GGA-PBEsol run on ordered In₀.₅Al₀.₅N (P3m1, no. 156), uniaxial strain ∥ [0001]: +0.5% finished: energy difference ΔE with respect to the unstrained lattice = 0.283 meV/atom, uniaxial stress (tension positive) = 1.433 GPa
GGA-PBEsol run on gallium phosphide (R3̄m, no. 166), (112̄0) biaxial strain, ε = +1% (remark: without LO-TO splitting) finished: highest Γ-point phonon frequency = 448 1/cm [measured: unstrained GaP (F-43m): highest zone-centre phonon 364.2 cm⁻¹ (far-infrared ellipsometry)]
GGA-PBEsol run on Zr₂As₂ClBr, two-dimensional (2D) nanosheet (remark: doubtful) finished: VBM depth below vacuum = 5.06 eV
PET-OMat-S (machine-learned potential) run on MgCu2-type Al₂Sc, biaxially strained by +4.5% in the (001) plane, cell otherwise fixed finished: energy difference ΔE with respect to the unstrained lattice = 45.44 meV/atom, mean in-plane stress σ∥ (positive = tensile) = 7.997 GPa